* Y3GaTe2 [No. 139]: r²SCAN cell volume per atom 28.5 Å3/atom
* rock-salt ScBi [Fm-3m], no spin: r²SCAN cell volume per atom 27.1 Å3/atom
* Sc4C [No. 164]: r²SCAN+rVV10 cell volume per atom 20.8 Å3/atom
* Sr2AlSbO6 [No. 225]: r²SCAN+rVV10 cell volume per atom 11.7 Å3/atom
* Hf3GeC2 [No. 194]: r²SCAN cell volume per atom 14.7 Å3/atom
* ErMn2Ge2 [No. 139]: vdW-DF-cx cell volume per atom 16.0 Å3/atom
* ScMnSi [No. 62]: r²SCAN cell volume per atom 16.5 Å3/atom
* Sc2FeSi2 [No. 12]: r²SCAN cell volume per atom 16.5 Å3/atom
* Sr7Cu8GeO16 [No. 107]: r²SCAN+U cell volume per atom 13.3 Å3/atom
* Ba3As2P [P-62m]: HSE cell volume per atom 35.1 Å3/atom
* Zr2Te3 [C2/m]: r²SCAN+rVV10 cell volume per atom 28.1 Å3/atom
* LaCu3Ni4O12 [No. 204]: r²SCAN cell volume per atom 9.4 Å3/atom
* pyrochlore Ho2Mn2O7: r²SCAN+rVV10 cell volume per atom 10.8 Å3/atom
* Fe3AlSi2 [No. 164]: r²SCAN cell volume per atom 10.5 Å3/atom
* SrLa4Pt4 [I4/m]: r²SCAN cell volume per atom 30.8 Å3/atom
* Ta2CrRe [No. 225]: r²SCAN cell volume per atom 15.6 Å3/atom
* HfZr3CN3 [No. 221]: r²SCAN cell volume per atom 12.2 Å3/atom
* Na3AlTe3 [P21/c]: r²SCAN cell volume per atom 31.2 Å3/atom; vs measured: volume = 31.50 Å³/atom (diffraction)
* Pb6InTe8 [R-3]: r²SCAN+rVV10 cell volume per atom 35.8 Å3/atom
* Ti6Ge5 [No. 72]: LDA cell volume per atom 15.1 Å3/atom; vs measured: volume = 16.00 Å³/atom (diffraction)
* Hf2Ta3Si4 [Pnma]: r²SCAN cell volume per atom 16.2 Å3/atom
* YNi3Si2 [No. 12]: r²SCAN cell volume per atom 13.9 Å3/atom
* Mg4VO5 [R-3m]: r²SCAN cell volume per atom 9.4 Å3/atom
* NiAs-type TiSb [No. 194]: r²SCAN cell volume per atom 22.1 Å3/atom; vs measured: volume = 22.91 Å³/atom (diffraction)
* CeScSi-type GdTiGe: r²SCAN cell volume per atom 21.5 Å3/atom; vs measured: volume = 21.43 Å³/atom (diffraction)
* FeTiSn(PO4)3 [No. 161]: r²SCAN+U cell volume per atom 13.3 Å3/atom
* CdAlSbTe [No. 160]: HSE06+D3 cell volume per atom 30.5 Å3/atom
* Nb16O24F [No. 2], NSP calculation: r²SCAN cell volume per atom 11.2 Å3/atom
* Bi4As2S3 [No. 164]: vdW-DF3-opt2 cell volume per atom 26.4 Å3/atom
* SrLaNiRuO6 [No. 7]: r²SCAN cell volume per atom 12.1 Å3/atom
* Sr3LaNb3O12 [R3]: r²SCAN cell volume per atom 13.3 Å3/atom
* MgMoO4 [No. 88]: HSE cell volume per atom 11.0 Å3/atom; vs measured: MgMoO4 (C2/m): volume = 13.23 Å³/atom (293 K, diffraction)